Calculated properties

We ran PBEsol on SnSi9 [I-4m2] (on the lattice of GeSi9) and found that its nearest-neighbor distance averaged over all atoms is 2.345 Å and its ⟨dNN⟩ (Sn site, 4-fold coordination) is 2.498 Å.

When BaSrZr2O6 [Amm2] (+1% uniaxial strain along [001], other dimensions held) is calculated with PBEsol, the energy difference ΔE with respect to the unstrained lattice is 0.937 meV per atom and the axial stress under uniaxial loading (tensile positive) is 2.418 GPa.

We ran PBE on MgCdZn₄O₆ [No. 8] and found that its electron band mass is 0.16 m₀.

When BST50 (BaSrTi₂O₆) [No. 38] (+1.5% biaxial strain parallel to (001)) is calculated with PBE, the V/N is 13.0 A^3/atom.

Experiment gives unstrained Tl2SnCl6 (Fm-3m) a volume of 27.53 Å³/atom (diffraction). When thallium hexachlorostannate (Tl₂SnCl₆) [No. 225] (-2.4% biaxial strain parallel to (001)) is calculated with r2SCAN, the V/N is 27.3 A^3/atom.

We ran PBE on MgZn3O4 [Cm] (+0.5% uniaxial strain along [001]) and found that its V/N is 12.3 A^3/atom.

When Mg₃ZnO₄ [No. 65] is calculated with PBE, the V/N is 9.7 A^3/atom.

When CdHg₂Te₃ [No. 5] (ε = +3% along [100], all other strain components zero) is calculated with LDA, the energy difference ΔE with respect to the unstrained lattice is 4.504 meV per atom and the axial stress under uniaxial loading (tensile positive) is 1.613 GPa.

In experiments on unstrained BN (hexagonal, P63/mmc), the highest zone-centre phonon is 1370 cm⁻¹ (Lorentz oscillator parameters from literature infrared data). We ran PBE on w-BN [P63mc] (+1.5% biaxial strain in the (0001) plane) (remark: without LO-TO splitting) and found that its ω_max(Γ) is 1097 1/cm.

Measurements on AlAs (F-43m) find a formation enthalpy of -27.8 kcal/mol (298 K). When aluminum arsenide (AlAs) [No. 63] is calculated with WC (remark: doubtful: it includes the strain energy of another functional's geometry), the formation energy is -0.24 eV per atom.

When epsilon-indium monoselenide [No. 187] is calculated with PBE+D3(BJ), the V/N is 29.3 A^3/atom.

When ε-TiH2 [I4/mmm] is calculated with rev-vdW-DF2 (remark: doubtful), the ⟨vF⟩ is 2.341 10⁵ m/s.